{"formula": "Li2HgSiSSe3", "sg": "Cm", "xc": "HSE06", "avg. NN distance at the Li site (4 neighbors) [Å]": 2.501}
{"formula": "LiGaS2", "sg": "I-42d", "xc": "QSGW", "calculated bandgap [eV]": 5.4, "measured": "LiGaS2 (orthorhombic Pna21): band gap 4.15 eV (single crystal, optical absorption)"}
{"formula": "Sc3Se2S2", "sg": "C2/m", "xc": "r²SCAN+D3(BJ)", "E_f [eV/atom]": -2.2}
{"formula": "monoclinic ordered Cd₀.₂₅Hg₀.₇₅O", "sg": "Pm, #6", "xc": "HSE06+D3(BJ)", "calculated bandgap [eV]": 1.3}
{"formula": "hexagonal ZrNbCGe", "sg": "P6̄m2, #187", "xc": "MACE-MPA-0 (machine-learned potential)", "E_f [eV/atom]": -0.7}
{"formula": "rhombohedral AlNi₂Co", "sg": "R3̄m, #166", "xc": "PBEsol", "elastic stiffness c12 [GPa]": 130.4, "elastic stiffness c13 [GPa]": 106.9, "elastic stiffness c33 [GPa]": 391.8, "elastic stiffness c44 [GPa]": 83.46, "largest atomic spin magnetic moment [μB]": 1.701, "polycrystalline Poisson's ratio ν (Hill average)": 0.304}
{"formula": "tetragonal Al₄CuPd₂", "sg": "P4/mmm, #123", "xc": "PET-MAD-S 1.6 (machine-learned potential)", "E_f [eV/atom]": -0.6}
{"formula": "orthorhombic MoZrSi₂", "sg": "Pmm2, #25", "xc": "PBEsol", "electronic density of states near the Fermi level (within about 0.2 eV) [states/eV per atom]": 0.457, "⟨v_F⟩ [10⁵ m/s]": 5.359, "Hill-averaged shear modulus G_H [GPa]": 63.73, "Hill-averaged Young's modulus [GPa]": 168.7, "free-carrier plasma energy averaged over all directions [eV]": 4.995, "direction-averaged ρλ [10⁻¹⁶ Ω m²]": 12.26}
{"formula": "tetragonal Bi₂Mn₂Ca", "sg": "I4/mmm, #139", "case": "at 0.5 GPa", "xc": "optB86b-vdW", "average volume per atom [Å³/atom]": 25}
{"formula": "cubic PdBe₅", "sg": "F4̄3m, #216", "xc": "PBEsol", "average volume per atom [Å³/atom]": 9}
{"formula": "rhombohedral ordered Mg₀.₇₅Hg₀.₂₅Se₀.₅Te₀.₅", "sg": "R3m, #160", "xc": "HSE06", "average volume per atom [Å³/atom]": 30}
{"formula": "Ba3Ca4O7", "sg": "Immm", "xc": "rigid-ion Morse (force field)", "lowest zone-center optical phonon frequency (negative if imaginary) [cm^-1]": -41.86}
{"formula": "CaInVF6", "sg": "P312", "case": "-0.75% uniaxial strain along [0001]", "xc": "r²SCAN+rVV10", "magnetic moment per atom [Bohr magnetons per atom]": 0.2}
{"formula": "Mg4TaO5", "sg": "I4/m", "xc": "HSE06", "average volume per atom [Å³/atom]": 10}
{"formula": "monoclinic ZnAg₂SiO₄", "sg": "Pc, #7", "xc": "r²SCAN", "remark": "without LO-TO splitting", "ω_max(Γ) [cm^-1]": 930}
{"formula": "HfW4VN6", "sg": "P3m1", "xc": "r²SCAN", "remark": "not the ground state; doubtful", "average volume per atom [Å³/atom]": 10}
{"formula": "tetragonal Ti₂VHfN₄", "sg": "I4/mmm, #139", "xc": "PBEsol", "remark": "not the ground state; doubtful; without LO-TO splitting", "ω_max(Γ) [cm^-1]": 610}
{"formula": "cubic Y₃ZnN", "sg": "Pm3̄m, #221", "xc": "PET-MAD-S 1.6 (machine-learned potential)", "bulk elastic modulus [GPa]": 77}
{"formula": "tetragonal Mo₂W₅Nb", "sg": "I4/mmm, #139", "xc": "HSE06", "lowest zone-center optical phonon frequency (negative if imaginary) [cm^-1]": 130.4}
{"formula": "orthorhombic SnNi₂Zr₂", "sg": "Cmmm, #65", "xc": "HISS", "electronic density of states near the Fermi level (within about 0.2 eV) [states/eV per atom]": 0.415}
{"formula": "rhombohedral SnInCu", "sg": "R3̄m, #166", "xc": "HSE12", "calculated bandgap [eV]": 0.0}
{"formula": "orthorhombic AgZnCa₃Ba", "sg": "Imm2, #44", "xc": "MS-B86bl", "remark": "doubtful: it includes the strain energy of another functional's geometry", "excess enthalpy over a mechanical mixture of P4mm BaCa₃Zn₂ and P4mm BaCa₃Ag₂ [meV/atom]": 4.343}
{"formula": "rhombohedral La₄SrBa₂O₉", "sg": "R3, #146", "xc": "PBEsol", "average volume per atom [Å³/atom]": 19}
{"formula": "trigonal RhBaSiO₆", "sg": "P312, #149", "xc": "PBEsol", "electronic density of states near the Fermi level (within about 0.2 eV) [states/eV per atom]": 0.632, "spin polarisation near the Fermi level [%]": 14.13, "largest atomic spin magnetic moment [μB]": 0.500}